We ran revPBE on CsCl-type rhodium aluminide and found that its B_0 is 188 GPa.
When Ni3Fe (#59) is calculated with GGA-PBE, the DOS near E_F (about ±0.2 eV) is 0.846 states/eV per atom, the spin polarization around the Fermi energy is -62.58 % and the max. atomic spin moment m_s is 2.713 μ_B. In experiments on Ni3Fe (Pm-3m), the ordered moment is 3 μB (for Fe, ordered alloy, approximate value, neutron scattering).
We ran optB86b-vdW on La4S3Te3 (#160) and found that its calculated bandgap is 0.88 eV.
When α-GeTe (R3m) is calculated with r²SCAN, the cell volume per atom is 27.9 Å³/atom. In the lab, GeTe (Fm-3m) shows a volume of 27.16 Å³/atom (diffraction).
We ran r2SCAN+rVV10 on AlOCl (Pmmn) (remark: without LO-TO splitting) and found that its highest Γ-point phonon frequency is 827 cm^-1.
When alpha-cobalt (#194) (biaxial ε_∥ = +3.6%, (0001) plane) is calculated with r²SCAN, the DOS near E_F (about ±0.2 eV) is 0.858 states/eV per atom, the spin polarization around the Fermi energy is -70.61 %, the max. atomic spin moment m_s is 1.835 μ_B, the energy relative to the unstrained structure is 34.44 meV/atom and the average in-plane stress (σ_xx + σ_yy)/2 (tensile > 0) is 13.18 GPa. As measured, unstrained Co (P63/mmc) has an ordered moment of 1.71 μB (powder, for Co).
We ran GGA-PBEsol on Li2CdSiO4 (#12) (biaxial ε_∥ = +2.4%, (001) plane) and found that its distance from silicon to the furthest atom in its first coordination sphere is 1.915 Å and its out-of-plane strain normal to (001) is -1.238 %.
When In2AlP2As (#44) (-2% uniaxial deformation along [010]) is calculated with GLLB-SC, the effective mass of electrons is 0.11 m_e.
When PbBiFeTiO6 (#44) (-1.5% biaxial strain parallel to (100), zero out-of-plane strain) is calculated with LAK, the max. atomic spin moment m_s is 4.059 μ_B.
When FeSi-type ruthenium monosilicide (#198) is calculated with r²SCAN (remark: without LO-TO splitting), the highest Γ-point phonon frequency is 446 cm^-1.
When Si2C3 (#119) (shear strain of +1.8% between the [110] and [001] directions) is calculated with PET-OMAD-S (machine-learned potential), the energy relative to the unstrained structure is 2.180 meV/atom and the τ_shear is 4.131 GPa.
We ran LDA on SnGe2O6 (#21) and found that its formation energy per atom is -1.73 eV per atom.
When Hf5CN4 (#87) is calculated with MACE-MPA-0 (machine-learned potential), the cell volume per atom is 11.8 Å³/atom.
We ran WC on NiFe (#10) and found that its DOS near E_F (about ±0.2 eV) is 0.772 states/eV per atom, its spin polarization around the Fermi energy is -57.61 % and its max. atomic spin moment m_s is 2.586 μ_B. Experimentally, Fe0.5Ni0.5 (alloy, Fm-3m) has an ordered moment of 2.54 μB (single crystal, for Fe, 300 K, disordered, neutron scattering).
When V2SeS (#187) is calculated with r2SCAN+D3(BJ)-ATM, the formation energy per atom is -0.85 eV per atom.
When BiSb3Se6 (R3m) is calculated with PET-OMat-S+D3(BJ) (machine-learned potential), the cell volume per atom is 26.9 Å³/atom.
When TiMo2N3 (#187) is calculated with MACE-MPA-0 (machine-learned potential) (remark: without LO-TO splitting), the highest Γ-point phonon frequency is 607 cm^-1.
When GaAl3P3As (#160) ([0001] axis strained by +3%, remaining dimensions unchanged) is calculated with GFN1-xTB (tight binding), the energy relative to the unstrained structure is 7.614 meV/atom and the longitudinal stress in uniaxial tension (+) or compression (−) is 3.648 GPa.
When KPb2PCl2 (#187) is calculated with GGA-PBE, the min. optical phonon freq. at Γ (imag. as negative) is 37.32 cm^-1.
We ran HSE on zircon-type gadolinium vanadate (biaxial ε_∥ = +2%, (110) plane) and found that its max. atomic spin moment m_s is 6.847 μ_B.
When BiScO3 (R3m) is calculated with GGA-PBEsol, the calculated lowest direct band-gap energy E_dir is 3.331 eV.
When Zr8C3N5 (C2/m) (C2/m order with 46% unlike pairs) is calculated with PET-OMat-S (machine-learned potential), the cell volume per atom is 12.5 Å³/atom.
When BST50 (#123) (+3% biaxial strain parallel to (001), zero out-of-plane strain) is calculated with LDA, the effective mass of electrons is 0.57 m_e.
We ran GGA-PBE on NaVO2 (C2/m) and found that its DOS near E_F (about ±0.4 eV) is 0.537 states/eV per atom and its max. atomic spin moment m_s is 1.265 μ_B. Experimentally, it has an ordered moment of 0.98 μB (powder, for V).